First-principles data

CaF2-type cobalt disilicide, (111) facet, 15.4 Å film by DFT (LDA) (remark: doubtful: it includes the strain energy of another functional's geometry) -> surface energy σ 1.8 J/m²
TaHfC₂ [P4/mmm], (110) facet, 6.8 Å film by DFT (LDA) -> DOS near E_F (about ±0.2 eV) 0.266 states/eV per atom
1T-hafnium(IV) sulfide [P-3m1], 2D sheet, 5 layers by PBE+D3(BJ) -> calculated energy band gap 1.0 eV; vs measured: HfS2 (P-3m1): band gap = 1.96 eV (n-type)
MgZn2O3 [P3m1] by MACE-MPA-0 (machine-learned potential) -> V/N 12 A^3/atom
Co₃Fe [Pm-3m], (111) facet, 4.0 Å film by vdW-DF-cx -> DOS near E_F (about ±0.2 eV) 1.291 states/eV per atom, near-E_F spin polarization -79.63 %, max. atomic spin moment m_s 2.904 μB
zinc-blende boron monoarsenide by DFT-r2SCAN -> V/N 14 A^3/atom; vs measured: volume = 13.63 Å³/atom (diffraction)
BiSbSeTe₂ [C2/m], 2D sheet, 1 layer by PBE+D3(BJ) -> mean nearest-neighbour distance 2.982 Å, separation of the outermost nuclei along the surface normal 7.200 Å, a-axis length 4.211 Å, unit cell dimension b 7.306 Å
LuTiB2O6 [R-3] by DFT-PBE -> max. atomic spin moment m_s 0.879 μB, mixing enthalpy with respect to R-3c LuBO₃ and R-3c TiBO₃ 13.22 meV/atom
hcp Cd [P63/mmc], (10-11) surface, 9.5 Å film by PET-MAD-S 1.6 (machine-learned potential) (remark: doubtful: the cells may differ in a second way, such as a distortion that only some of them made, so their differences needn't come from the stated change) -> surface energy σ 0.5 J/m²; vs measured: Cd (phase not stated): mean surface energy = 0.675 J/m² (563 to 573 K)
Ag3In [P-6m2] by DFT-PBEsol (remark: doubtful) -> DOS near E_F (about ±0.4 eV) 0.305 states/eV per atom
L12 Ni₃Cu by DFT-PBE (remark: doubtful) -> net magnetic moment μ 0.4 Bohr magnetons per atom
TiTaNbAl9 [Fmm2] by SCAN -> DOS near E_F (about ±0.4 eV) 0.258 states/eV per atom
Ta₂O₅ (ditantalum pentoxide) [Cmmm], neutral vacant Ta site, 28-atom cell, O-rich by RPBE (remark: doubtful: it includes the strain energy of another functional's geometry) -> E_form 2.8 eV
NaCl-type silver monochloride, (001) facet, 5.4 Å film by DFT-r2SCAN -> ionization energy 5.9 eV; vs measured: AgCl (Fm-3m): ionisation energy = 6 eV (photoemission threshold)
AlN (aluminium nitride), (10-10) facet, 8.1 Å film by DFT-PBE -> surface energy σ 2.1 J/m²
B5N3As2 [R3m], Sn substituting for As (site 2 of 2), 16.7% Sn by DFT-PBEsol -> a-axis length 2.881 Å, cell parameter along the c axis 37.12 Å, average distance from the impurity site to the 4 nearest atoms 2.121 Å, relative change in volume per atom 1.166 %
rutile titanium(IV) oxide, (110) facet, 9.7 Å film by Buckingham (force field) -> surface energy σ 1.8 J/m²; vs measured: TiO2 (rutile, P42/mnm): mean surface energy = 2.2 J/m² (surface enthalpy)
ordered In₀.₂Ga₀.₄Al₀.₄As₀.₄P₀.₆ [Cm] by DFT-r2SCAN (remark: doubtful: it includes the strain energy of another functional's geometry) -> ΔE_f -0.5 eV per atom
zinc-blende ZnSe [F-43m], (110) surface, 6.0 Å film by DFT-PBEsol -> surface energy σ 0.4 J/m²; vs measured: surface energy = 0.6 J/m² ((110) face, fracture energy, fracture experiments)
SnTiZr₂S₈, 2D sheet by HSEsol -> ionization energy 6.9 eV
ordered In₀.₈Al₀.₂P₀.₈Sb₀.₂ [I-4] by DFT-PBEsol -> a-axis length 9.327 Å, cell parameter along the c axis 5.908 Å, density ρ 4.729 g/cm^3, mean nearest-neighbour distance 2.489 Å, P–neighbour distance averaged over the 4 closest atoms 2.513 Å
ordered Mg₀.₅Cd₀.₅Cl₂ [C2/m], 2D sheet, 3 layers by PBEsol+D3(BJ) -> electron affinity (EA) 4.0 eV
Zr₂HfSe₆ [P-31m], 2D sheet, 1 layer by r2SCAN+rVV10 -> ionization energy 5.9 eV
ordered AgCl₀.₅Br₀.₅ [R-3m], (11-20) facet, 4.1 Å film by HSE06@PBE -> ionization energy 7.6 eV